monoclinic SbInS3 [No. 11] by DFT-LDA → calculated direct gap E_g,dir 1.250 eV
rhombohedral silver tantalate (AgTaO3) [No. 167] by vdW-DF2 → calculated direct gap E_g,dir 1.958 eV
tetragonal SrB2C2 [No. 140] by rSCAN → calculated direct gap E_g,dir 0.816 eV
orthorhombic Pt3Cs2Te4 [No. 69] by DD-r²SCANH → calculated direct gap E_g,dir 2.148 eV
hexagonal LuFrSe2 [No. 194] by HSE06 hybrid DFT → calculated direct gap E_g,dir 2.812 eV
rhombohedral ZnGeS2 [No. 160] by SOGGA11 → calculated direct gap E_g,dir 1.336 eV
rhombohedral Bi3SbSe6 [No. 160] by r²SCAN+D3(BJ) → calculated direct gap E_g,dir 0.495 eV
RbKNaSb [F-43m] by DFT-LDA → calculated direct gap E_g,dir 0.916 eV
orthorhombic MgAuCsTe2 [No. 67], (010) plane strained biaxially by +3% by RS-DDH → calculated direct gap E_g,dir 3.728 eV
rhombohedral ordered ZnAl1.5In0.5O4 [No. 166] by HSE06 hybrid DFT → calculated direct gap E_g,dir 4.758 eV
monoclinic AlCuSTe [No. 9], (001) plane strained biaxially by +3% by evGW@r²SCAN → calculated direct gap E_g,dir 2.122 eV
monoclinic BiCaS2Br [No. 12], (010) plane strained biaxially by +3%, remaining dimensions unchanged by GGA-PBEsol → calculated direct gap E_g,dir 2.142 eV
Ga2CS [I-42d] by OFR2 → calculated direct gap E_g,dir 1.764 eV
wurtzite ZnTe [P63mc], +1.5% uniaxial strain along [0001] by DD-RSH-CAM → calculated direct gap E_g,dir 2.359 eV; vs measured: ZnTe (P63mc): band gap 2.3 eV (nanostructure, micro-photoluminescence of single nanowires at room temperature)
Al5C3N [P63mc], -1% uniaxial strain along [11-20] by HISS → calculated direct gap E_g,dir 2.879 eV
rhombohedral GaCdSbTe [No. 160], in the unit cell of HgGaSbTe by HSE06 hybrid DFT → calculated direct gap E_g,dir 0.588 eV
rhombohedral CuRb5SbAs [No. 160], in the unit cell of Cs5CuSbAs by HSE06 hybrid DFT → calculated direct gap E_g,dir 0.898 eV
monoclinic ordered BCl1.5I1.5 [No. 6], P = 1.5 GPa by r²SCANh → calculated direct gap E_g,dir 3.973 eV
tetragonal scheelite bismuth vanadate, (110) plane strained biaxially by -1.5% by HISS → calculated direct gap E_g,dir 3.790 eV
rhombohedral ordered InSe0.75S0.25 [No. 160], (0001) plane strained biaxially by +2% by optB86b-vdW → calculated direct gap E_g,dir 0.210 eV
GaAl2P3 [Imm2] by DFT-LDA → calculated direct gap E_g,dir 1.853 eV
tetragonal silver aluminum telluride (AgAlTe2) [No. 84] by GGA-PBEsol → calculated direct gap E_g,dir 2.025 eV; vs measured: AgAlTe2 (chalcopyrite, I-42d): band gap 2.27 eV (300 K)
LiNbOsSi [F-43m] by HSE06 hybrid DFT → calculated direct gap E_g,dir 2.164 eV
monoclinic CdCu2GeSe3Te [No. 8] by r²SCANh → calculated direct gap E_g,dir 0.679 eV
InAl3Sb4 [P-4m2], on the lattice of GaAl3Sb4 by HSE06@PBE → calculated direct gap E_g,dir 1.652 eV
orthorhombic BiGaO4 [No. 65], shear strain of +6.75% between the [100] and [001] directions by HISS → calculated direct gap E_g,dir 2.409 eV, energy difference ΔE with respect to the unstrained lattice 12.43 meV per atom, shear stress τ 5.225 GPa
tetragonal VLiBeO4 [No. 82] by DD-RSH-CAM → calculated direct gap E_g,dir 7.582 eV
monoclinic Bi2SrBaO2Te3 [No. 8] by HSE06 hybrid DFT → calculated direct gap E_g,dir 1.728 eV
monoclinic Zn2MgSTeSe [No. 5] by RS-DDH → calculated direct gap E_g,dir 2.618 eV
monoclinic K5H4F [No. 12] by HISS → calculated direct gap E_g,dir 5.385 eV
rhombohedral Zn4Mg3Se7 [No. 146] by DD-PBE0 → calculated direct gap E_g,dir 3.073 eV
trigonal ordered Zr0.5Ti0.5S2 [No. 164], (0001) plane strained biaxially by -1.5% by HSE06+D3(BJ) → calculated direct gap E_g,dir 1.310 eV